Simulation summary

DFT (PBE) predicts that the BVS$_4$ (100) surface (space group I$\bar{4}$, No. 82) (5.0 Å slab) has a CBM depth below vacuum of 5.37 eV. HSE06@PBE predicts that a 2D form of Bi$_2$AgNaCl$_8$ has a CBM depth below vacuum of 4.30 eV. HSEsol predicts that a film with its surfaces parallel to the (001) planes of FeS$_2$ (~8 Å thick) has a CBM depth below vacuum of 3.80 eV. DFT (PBEsol) gives the (11-20) surface of Al2CS (space group R-3m) (9.6 Å film) a CBM depth below vacuum of 4.65 eV. PBE+D3 predicts that a sheet of BiSbS3 (space group Cm) (1 layer) (remark: doubtful) has a CBM depth below vacuum of 5.08 eV. HSE06 hybrid DFT gives a 2D form of SnHf$_2$S$_3$Se$_3$ a CBM depth below vacuum of 5.18 eV. LDA+U predicts that the (110) surface of YVO4 (space group I41/amd) (7.5 Å film) has a CBM depth below vacuum of 4.75 eV. HSE06 hybrid DFT gives the ordered In$_{0.5}$Ga$_{0.5}$Sb (11$\bar{2}$0) surface (space group P3m1, No. 156) (4.5 Å slab) a CBM depth below vacuum of 3.55 eV. HSE06@PBE predicts that the (110) surface of InGa2P3 (space group Cmc21) (11.7 Å film) has a CBM depth below vacuum of 3.54 eV. HSE06@PBE predicts that the (001) surface plane of sodium hexafluorobismuthate (NaBiF6) (space group Fm-3m, cubic) (13.0 Å thick layer) has a CBM depth below vacuum of 6.53 eV. r2SCAN meta-GGA predicts that the ordered Mg$_{0.5}$Zn$_{0.5}$O (11$\bar{2}$0) surface (space group P3m1, No. 156) (8.2 Å slab) has a CBM depth below vacuum of 3.19 eV. HSE06@PBE predicts that the ordered Hf$_{0.5}$Zr$_{0.5}$O$_2$ (100) surface (space group Pmmn, No. 59) (5.4 Å slab) has a CBM depth below vacuum of 1.52 eV. DFT (PBEsol) gives the B$_3$BiAsSb (11$\bar{2}$0) surface (space group P3m1, No. 156) (7.3 Å slab) a CBM depth below vacuum of 4.50 eV. r2SCAN+D3(BJ)-ATM predicts that a sheet of β-InSe (space group P63/mmc) (3 layers) has a CBM depth below vacuum of 4.50 eV. Experimentally, InSe (layered, R3m) has an electron affinity of 4.45 eV (few layers). DFT (PBEsol) gives the (001) surface of KI (space group Fm-3m) (14.0 Å film) a CBM depth below vacuum of 1.75 eV. In experiments on KI (Fm-3m), the electron affinity is 1.1 eV. r2SCAN meta-GGA gives the A-Gd$_2$O$_3$ (0001) surface (17.5 Å slab) a CBM depth below vacuum of 1.88 eV. As measured, Gd2O3 (Ia-3) has an electron affinity of 2.5 eV.